First-principles data

[HSE06@PBE] BiS2 (C2/m): calculated minimum vertical band gap = 1.828 eV
[SevenNet-0 (machine-learned potential)] PbTi2NbO6 (R32): lowest zone-center optical phonon frequency (negative if imaginary) = -237.2 1/cm
[SevenNet-l3i5 (machine-learned potential)] SbAs (#160), under +4.5% shear between [11-20] and [0001]: energy relative to the unstrained structure = 3.536 meV/atom, shear stress = 0.949 GPa
[r²SCAN+D3(BJ)] LiCl (#221) (remark: doubtful): structural energy difference relative to the I4/mmm form = 234.7 meV/atom
[SevenNet-l3i5 (machine-learned potential)] TiNbN2 (#187): cell volume per atom = 10.4 Å^3/atom
[DFT-PBE] ordered W0.25Mo0.75 (#166): cell parameter a = 8.959 angstrom, c-axis lattice parameter = 2.746 angstrom, crystal density = 12.31 g/cc, mean nearest-neighbour distance = 2.744 angstrom, minimum distance from W to its nearest neighbors = 2.744 angstrom, maximum distance from W to its first-shell neighbors = 2.746 angstrom
[DFT-PBEsol] Y2ScBN4 (Cm): effective mass of electrons = 1.10 m_0
[DFT-PBE] Sc6AlN7 (#166): crystal density = 4.236 g/cc, mean nearest-neighbour distance = 2.221 angstrom, cell parameter a = 3.154 angstrom, c-axis lattice parameter = 53.90 angstrom, average distance from the Al site to its 6 nearest neighbors = 2.145 angstrom
[DFT (LDA)] Sb4S3Te3 (Immm), at 2 GPa: N(E) within ~0.2 eV of E_F = 0.576 states/eV per atom
[PET-OMat-S (machine-learned potential)] Na6LiAgS4 (#12), +1% (010) biaxial strain: cell volume per atom = 23.8 Å^3/atom
[DFT (r2SCAN)] B2 VRu (#221): formation energy from the elements = -0.28 eV/atom
[DFT (r2SCAN)] VNbCB (R3m), on the lattice of VNbCN: average band velocity magnitude at E_F = 4.039 10⁵ m/s
[DFT-PBEsol] beta-tridymite SiO2 (#194), uniaxial strain ε = +0.8% along [0001]: calculated minimum vertical band gap = 5.423 eV; vs observed: unstrained SiO2 (P42/mnm): optical gap 8.75 eV (single crystal, 290 K, optical absorption threshold)
[DFT-PBE] W2GeSi3 (Amm2), -2% uniaxial strain along [100]: cell volume per atom = 13.9 Å^3/atom
[r²SCAN+rVV10] In2ScAlN4 (Cm), -1% uniaxial strain along [100]: effective mass of electrons = 0.21 m_0
[DFT-PBE] Fe3Co2 (#12): cell volume per atom = 11.5 Å^3/atom
[DFT-PBEsol] BaPbZrHfO6 (Pmm2): crystal density = 8.217 g/cc, mean nearest-neighbour distance = 2.176 angstrom, cell parameter a = 5.862 angstrom, length of lattice vector b = 5.864 angstrom, c-axis lattice parameter = 4.176 angstrom, average distance from the Hf site to its 5 nearest neighbors = 2.058 angstrom
[DFT-PBEsol] ordered RuGe0.75Si0.25 (#146), +2% (0001) biaxial strain (remark: doubtful: the gap is so narrow that the bands may be crossed or inverted): calculated band gap E_g = 0.11 eV
[PET-MAD-S 1.6 (machine-learned potential)] 2H-ZnS, -1% (0001) biaxial strain: lowest zone-center optical phonon frequency (negative if imaginary) = 68.95 1/cm
[r²SCAN+rVV10] CrZrCN (#160), -0.5% (0001) biaxial strain (remark: not the ground state): N(E) within ~0.2 eV of E_F = 0.259 states/eV per atom, average band velocity magnitude at E_F = 4.026 10⁵ m/s, spin polarisation of the electronic states near the Fermi level = 53.74 %, maximum spin magnetic moment on a single atom = 2.748 μB
[PET-OMat-S (machine-learned potential)] Ag4Se3 (R-3m): cell volume per atom = 21.4 Å^3/atom
[DFT (LDA)] ordered Sc0.5In0.5N (#166), -2.4% (0001) biaxial strain (remark: without LO-TO splitting): top zone-centre optical mode = 623 1/cm
[DFT-PBEsol] InAlO3 (R32): effective mass of electrons = 0.26 m_0
[PET-OMAD-S (machine-learned potential)] BaLaBi2Sb2 (Cm) (remark: without LO-TO splitting): top zone-centre optical mode = 122 1/cm